Pt6Cu2Zn (Fmmm) / PET-OMat-S (machine-learned potential) / atomic volume: 15 Å³ per atom
AgAl3Y4 (#25) / GGA-PBEsol / calculated band gap Eg: 0.0 eV
Lu2Al3P3S3 (Pmm2) / r²SCAN / heat of formation: -1.2 eV atom⁻¹
InS2 (P-3m1) / rev-vdW-DF2 / bulk elastic modulus: 59 GPa
ordered Zr0.5Ti0.5Se2 (#10), uniaxially strained by -3% along [010], zero transverse strain / vdW-DF3-opt2 / electronic density of states near the Fermi level (within about 0.2 eV): 0.238 states/eV per atom / E(ε) − E(0): 7.749 meV/atom / uniaxial stress (+ tensile, − compressive): -3.496 GPa
C18H16O4S2 (P21/c), at 4 GPa / r²SCAN+D3(BJ) / reciprocal of the direction-averaged inverse hole effective mass: 1.948 mₑ
AgCuIr4 (#38), uniaxial strain ε = +2.4% along [010] / HSE06 / electronic density of states near the Fermi level (within about 0.2 eV): 0.645 states/eV per atom / E(ε) − E(0): 5.947 meV/atom / uniaxial stress (+ tensile, − compressive): 4.513 GPa
cadmium difluoride (CdF2) (#62), (010) in-plane biaxial strain of +1% / GGA-PBEsol / atomic volume: 12 Å³ per atom [experiment: unstrained CdF2 (Fm-3m): volume 13.03 Å³/atom (diffraction)]
bcc metallic silver, uniaxial strain ε = +3.6% along [001] / HSE12s / calculated band gap Eg: 0.0 eV [experiment: unstrained Ag (Fm-3m): band gap 0 eV (a metal, no gap)]
Ag5Cu3 (#107) / r²SCAN / heat of formation: 0.1 eV atom⁻¹
Mo5Nb (#164) / rev-vdW-DF2 / calculated band gap Eg: 0.0 eV
Al2BaO6Zr (#14), (001) in-plane biaxial strain of -2.4% / r²SCAN / electron effective mass: 0.88 mₑ
Cl2O (#141) / EV93 / electron effective mass: 1.31 mₑ
AuInSe2 (#166) / r²SCAN / bulk elastic modulus: 55 GPa
MgS2Zr (#194), lattice parameters set to MgZrSe2 values / r²SCAN / elastic tensor component C33: 141.7 GPa / elastic tensor component C44: 37.18 GPa / Poisson's ratio (Voigt–Reuss–Hill average): 0.195 / longitudinal sound speed in the polycrystalline material: 5.602 km s⁻¹ / shear sound speed (polycrystalline): 3.449 km s⁻¹ / Debye temperature ΘD from the average sound velocity: 415.8 K
GeSc4Se3 (#65) / r²SCAN / Debye temperature ΘD from the average sound velocity: 400.0 K
AgCuGeHgSe4 (#40) / GGA-PBEsol / heat of formation: -0.1 eV atom⁻¹
Cd4Hg2SeTe5 (#8) / HSE06 / shortest bond length from Cd to its first coordination sphere: 2.675 Å / maximum distance from Cd to its first-shell neighbors: 2.871 Å
ZrGe (P63/mmc), started as NiAs type / PET-OMAD-S (machine-learned potential) / heat of formation: -0.6 eV atom⁻¹
ordered W0.5Mo0.5O3 (#160), (0001) in-plane biaxial strain of -1.5% / HSE06 / electron effective mass: 0.77 mₑ
F5Na (#141) / G0W0+BSE (remark: doubtful: the k-mesh, or the interpolation on it, may be too coarse) / binding energy E_bind of the lowest momentum-direct exciton: 0.828 eV / E_opt (first bright exciton): 1.473 eV / strong-absorption edge at α = 10 × 10⁴ cm⁻¹: 1.609 eV
Ba3MoO6 (#12), shear strain of +4.5% between the [100] and [010] directions / PET-MAD-S 1.6 (machine-learned potential) / E(ε) − E(0): 1.202 meV/atom / shear stress τ: 0.561 GPa
Ga6Ta5 (#65), under 10 GPa pressure / r²SCAN / electronic density of states near the Fermi level (within about 0.4 eV): 0.391 states/eV per atom
NZr6 (#162), uniaxially strained by +1% along [11-20], zero transverse strain / GGA-PBEsol / electronic density of states near the Fermi level (within about 0.2 eV): 0.904 states/eV per atom / E(ε) − E(0): 1.121 meV/atom / uniaxial stress (+ tensile, − compressive): 1.859 GPa
Br6KPb2Tl (#146) / GGA-PBEsol / strong-absorption edge at α = 10 × 10⁴ cm⁻¹: 2.901 eV / optical reflectance for 589 nm light: 19.02 % / 589 nm refractive index: 2.546 / extinction coefficient at 589 nm: 0.001 / 193 nm refractive index: 1.171 / extinction coefficient at 193 nm: 1.302
Co4Mo3Ni5 (#123), uniaxial strain ε = -1.5% along [110] / PET-OMat-S (machine-learned potential) / E(ε) − E(0): 2.244 meV/atom / uniaxial stress (+ tensile, − compressive): -4.170 GPa
BSb2Sc4 (#139) / SevenNet-0 (machine-learned potential) (remark: without LO-TO splitting) / highest Γ-point phonon frequency: 648 cm-1
HfNi3P4PdTi2 (#6), (001) in-plane biaxial strain of +1% / GGA-PBEsol / atomic volume: 14 Å³ per atom
Eu2H3Cl (P-3m1) / PBEsol+SOC / maximum site-projected spin moment: 6.583 μB / highest atom-resolved orbital moment mL in absolute value: 0.112 μB
BeNa2P2Pb (#156), under biaxial strain of -3% in the (0001) plane, other dimensions fixed / GGA-PBEsol / E(ε) − E(0): 18.59 meV/atom / avg. in-plane stress (+ = tension): -4.702 GPa
AsInS (#12) / rev-vdW-DF2 / Voigt–Reuss–Hill shear modulus: 11.34 GPa / Young's modulus (Voigt–Reuss–Hill average): 28.73 GPa / Poisson's ratio (Voigt–Reuss–Hill average): 0.267
Co3Y4Zn (#25), (010) in-plane biaxial strain of +1% / GGA-PBEsol / cell parameter a: 4.003 Å / lattice parameter b: 3.923 Å / length of lattice vector c: 10.36 Å / mass density: 6.101 g/cm³ / mean NN distance: 2.593 Å / shortest bond length from Y to its first coordination sphere: 2.790 Å